Calculated properties

Crystal  Symmetry  System  Method  Remark  Result  experimental value
ScGaAl2N4  Pm  O substituting for N (next to 3 Al and 1 Sc), under +3% of biaxial strain in the (010) plane ({11-20} on the underlying hexagonal axes), 1 in 16  vdW-DF-cx  doubtful: it includes the strain energy of another functional's geometry  substitution energy -0.56 eV  -
NaCl-type AgCl  -  Zn incorporated on the Ag sublattice, 1 in 16  MACE-MPA-0 (machine-learned potential)  -  substitution energy -0.85 eV  -
Ti3Mo4  C2/m  -  PET-OMat-S (machine-learned potential)  -  Hill shear modulus 40.77 GPa; Young's modulus (Voigt–Reuss–Hill average) 113.7 GPa  -
ReSTe  F-43m  -  DFT (PBE)  -  volume 21.9 Å^3/atom  volume = 21.11 Å³/atom (296 K, diffraction)
TiNbAlC  P-6m2  neutral C vacancy, 32-atom cell  r2SCAN meta-GGA  -  average outward breathing displacement of the defect's nearest neighbours 0.045 angstrom; maximum host-atom displacement 0.060 angstrom  -
rock-salt SnSe  Fm-3m  (001) surface, 8.9 Å film  PET-MAD-S 1.6 (machine-learned potential)  -  γ_surf 0.30 J m-2  -
NaTlO2  R-3m  Cd incorporated on the Tl sublattice, 1 in 7  DFT (PBEsol)  -  total magnetic moment per cell 1 Bohr magnetons; largest local magnetic moment (spin contribution) 0.119 Bohr magnetons  -
Heusler Co2MnGa(1 1 0)  -  4.0 Å film  DFT (PBEsol)  -  mean nearest-neighbour distance 2.406 angstrom; vertical distance between the film's topmost and bottommost nuclei 2.515 angstrom; smallest interatomic separation 2.392 angstrom  -
PbSnSe3  -  2D slab  rev-vdW-DF2  doubtful  WF 5.95 eV  -
CdZnSe2  R3m  -  PET-OMat-S (machine-learned potential)  -  volume 26.7 Å^3/atom  -
CdZn2S2Se  P3m1  neutral Se vacancy, 24-atom cell  PBE0@PBE  -  calculated width of the largest electronic gap close to EF 2.696 eV; calculated energy gap between occupied and unoccupied states 2.696 eV  -
KNaGe7(11-20)  P3m1  12.6 Å film  DFT-LDA  -  WF 2.79 eV  -
Pb2SeS  P4/mmm  -  PET-OMAD-S (machine-learned potential)  -  volume 27.1 Å^3/atom  -
3R-NbS2  R3m  sheet, 3 layers  DFT-LDA  -  WF 6.45 eV  -
TiHfSe4  P-3m1  As incorporated on the Se sublattice (next to 3 Ti), 25% As  rev-vdW-DF2  -  lattice parameter a 3.630 angstrom; c 11.85 angstrom; average bond length at the dopant site (3 nearest neighbors) 2.601 angstrom; relative change in volume per atom -2.468 %  -
TaNbC2  Pmma  -  RPBE  -  D(E) averaged from about 0.4 eV below to about 0.4 eV above EF 0.409 states/eV per atom  -
BaTiO3  Pmm2  C incorporated on the O sublattice (site 1 of 3), under +1.5% of biaxial strain in the (100) plane, 16.7% C  LAK  -  total magnetic moment per cell 2 Bohr magnetons; largest local magnetic moment (spin contribution) 0.807 Bohr magnetons  -
TaSi2  Fddd  neutral Ta vacancy, 36-atom cell, Ta-rich  DFT (PBE)  -  energy of formation 3.06 eV  -
NaCuAs  P63/mmc  neutral Na vacancy, 24-atom cell  DFT (PBE)  -  D(E) averaged from about 0.4 eV below to about 0.4 eV above EF 0.627 states/eV per atom  -
SnGeO4(1 0 0)  Cmmm  6.5 Å film  DFT (PBE)  -  calculated Eg 1.07 eV  -
InAlN2  P3m1  (11-20) surface, 8.3 Å film  DFT (PBE)  -  mean nearest-neighbour distance 1.931 angstrom; vertical distance between the film's topmost and bottommost nuclei 7.052 angstrom; smallest interatomic separation 1.818 angstrom  -
W3Mo  R-3m  -  DFT (PBE)  -  calculated Eg 0.00 eV  -
alpha-Si3N4  P31c  S substituting for N (site 4 of 4), 1 in 16  DFT (PBEsol)  -  lattice parameter a 7.851 angstrom; c 5.673 angstrom; average bond length at the dopant site (3 nearest neighbors) 2.174 angstrom; relative change in volume per atom 2.678 %  -
Sr2SbPSe6  -  2D slab  DFT (PBE)  doubtful: the cell and its end members may not have kept one structure  alloy formation energy referenced to the corresponding SrSbSe3 and SrPSe3 sheets 9.078 meV atom⁻¹  -
Ni2GeSi  -  (100)-cut slab, about 9 Å thick, with Pd for the outermost Ge  PBE+rVV10L  -  D(E) averaged from about 0.2 eV below to about 0.2 eV above EF 0.500 states/eV per atom  -
WMo  Cmmm  (010) surface, 18.0 Å film  PET-MAD-S 1.6 (machine-learned potential)  -  γ_surf 3.24 J m-2  -
FeB(0 0 1)  Cmcm  8.9 Å film  DFT (PBE)  -  D(E) averaged from about 0.2 eV below to about 0.2 eV above EF 0.776 states/eV per atom; spin polarisation in the vicinity of the Fermi level -54.17 %; largest local magnetic moment (spin contribution) 1.699 Bohr magnetons  -
IrPtSi2  P21/m  -  LAK  -  D(E) averaged from about 0.4 eV below to about 0.4 eV above EF 0.134 states/eV per atom  -
Y4InN5  Immm  -  DFT (PBE)  doubtful: it includes the strain energy of another functional's geometry  E_form -1.31 eV per atom  -
In2GaP3  P1  -  PBE+D4  -  CBM effective mass 0.07 mₑ  -
zinc-blende InSb  F-43m  Mg substituting for In, 1 in 16  r2SCAN meta-GGA  -  substitution energy 0.00 eV  -
TiCrC2  R-3m  (10-10) surface, 3.4 Å film  DFT (PBE)  doubtful  γ_surf 2.61 J m-2  -